First-principles data

TlEr₂TaW₂O₁₂ in C2/c by PBE0 → atomic volume 20 A^3/atom
Cu₅Ta₃O₁₀ in C2/m by r²SCAN+U → magnetic moment 0.0 Bohr magnetons per atom
scheelite-type NaSmW₂O₈ in I4̄ by r²SCAN → bulk elastic modulus 82 GPa
ZrNBr in R-3m by HSE → calculated direct band gap 3.04 eV
HgGa2SiSb4 in I-42m by HSE → calculated direct band gap 0.47 eV
KMn₄GeAs₂ in P4/mmm by r²SCAN → bulk elastic modulus 34 GPa
Sn2IrO6 in P42/mnm by r²SCAN → G 94 GPa, Young's modulus 247 GPa
MgMo₂N₃ in P6₃/mmc by r²SCAN → mass per unit volume 7.28 g/cm³, atomization energy per atom 5.39 eV per atom, density of states at the Fermi energy 0.198 per eV per atom
Pm₅Ni₂ in C2/c by r²SCAN → ΔE_f -0.2 eV per atom
LiY2Mg2AlB12 in Pnma by r²SCAN → bulk elastic modulus 166 GPa
SrLa₂B₁₅H₂ in I4/mmm, wavelength: 633, thickness: 10 by PBEsol, for the best-conducting or the mean polarisation → lowest plasmon energy (best-conducting or mean polarization) 1.51 eV
Ni₂RuAl₃ in P4/mmm by r²SCAN → magnetic moment 0.0 Bohr magnetons per atom
AcAs in Fm3̄m by r²SCAN → ΔE_f -1.8 eV per atom
Ti₂Nb₇O₉ in P4/mmm by r²SCAN+U → atomic volume 12 A^3/atom
In2BiTe in P4/mmm by r²SCAN+rVV10 → ΔE_f -0.2 eV per atom
NiCoMn₂O₆ in R3 by r²SCAN+U → ΔE_f -1.7 eV per atom
Ba4NiO5 in P4/nmm by r²SCAN → magnetic moment 0.0 Bohr magnetons per atom
In2WO4 in P-3m1 by r²SCAN with independent particles and HSE06's gap, at long wavelengths → static birefringence Δn (IPA) 0.099, static refractive index in the independent-particle approximation 2.17
Rb3KGa4O8 in P212121 by HSE → calculated direct band gap 4.87 eV
LiCaAsO₄ in P31c by r²SCAN → G 39 GPa, Young's modulus 100 GPa
delafossite AgInO₂ by r²SCAN → mass per unit volume 7.17 g/cm³, energy above the convex hull of competing phases -31 meV per atom, atomization energy per atom 3.98 eV per atom
GeSiC₂ in P4̄m2 by HSE → calculated E_g 2.3 eV
double perovskite Ba₂InNbO₆ by r²SCAN with the gap of HSE06, with independent particles → film k at 193 nm 1.05, n (film, λ = 193 nm) 2.75
CaGaC₃ in R3̄m by r²SCAN → calculated E_g 0.0 eV
MoO(SO4) in P4/n by r²SCAN+U → G 66 GPa, Young's modulus 158 GPa
Mo₂O₅ in C2/c by r²SCAN+U → maximum local magnetic moment 0.44 μ_B, saturation magnetization 0.00 T, min(E_non-FM) − E_FM -9 meV per magnetic atom
LaSnS in P4/nmm by r²SCAN+rVV10 → atomic volume 26 A^3/atom
Bi₂O₃ in C2/c by r²SCANh → calculated direct band gap 3.91 eV, mass per unit volume 9.43 g/cm³; vs observed: Bi2O3 (bismite, P21/c): density = 9 g/cm³; Bi2O3 (β, tetragonal, P-421c): band gap = 2.58 eV
PbPo in P6₃/mmc by r²SCAN+rVV10 → atomic volume 37 A^3/atom; vs observed: PbPo (Fm-3m): volume = 35.77 Å³/atom (diffraction)
Cu₂GaAlO₄ in P3̄m1 by r²SCAN+U → G 72 GPa, Young's modulus 189 GPa
LiGa6Si in R-3m, (12-32) surface by r²SCAN+rVV10 (remark: may be polar) → surface energy γ 1.1 J m-2
YIrSeS2 in Pnma by QSGW with the vertex → quasiparticle band gap from QSGW including vertex corrections 1.90 eV, E_g^dir (QSGW + vertex) 1.99 eV